ZrSnS4 (P2/m), -1% uniaxial strain along [001] by DFT-LDA → average volume per atom 21.1 Å^3/atom
Cs2CdPbBr6 (#123), +1.5% isotropic strain within the (100) plane by DFT-LDA → average volume per atom 36.0 Å^3/atom
cubic rubidium magnesium trifluoride by GGA-PBEsol → average volume per atom 13.4 Å^3/atom
Ba3LaNiO6 (#167) by PBE+U → average volume per atom 17.0 Å^3/atom
B2 AlCo (#221) by r²SCAN → average volume per atom 11.2 Å^3/atom
Pd2Ni2GeSi3 (Pm), +1.5% uniaxial strain along [001] by MACE-MPA-0 (machine-learned potential) → average volume per atom 13.8 Å^3/atom
SrNiSnH (#129), -1.2% isotropic strain within the (100) plane by DFT-LDA → average volume per atom 17.8 Å^3/atom
RuCoAl2 (#123) by GGA-PBE → average volume per atom 12.7 Å^3/atom
dihydrogen monoxide (H2O) (#102) by r2SCAN+D3(BJ) → average volume per atom 5.9 Å^3/atom [measured: H2O (R-3): volume 8.45 Å³/atom (diffraction)]
CsYCr2O6 (#123) by GGA-PBE → average volume per atom 11.7 Å^3/atom
TiFe3Co2 (#65), -2% isotropic strain within the (010) plane by EAM (force field) → average volume per atom 11.9 Å^3/atom
CaAl2HfO6 (#123) by r²SCAN → average volume per atom 9.6 Å^3/atom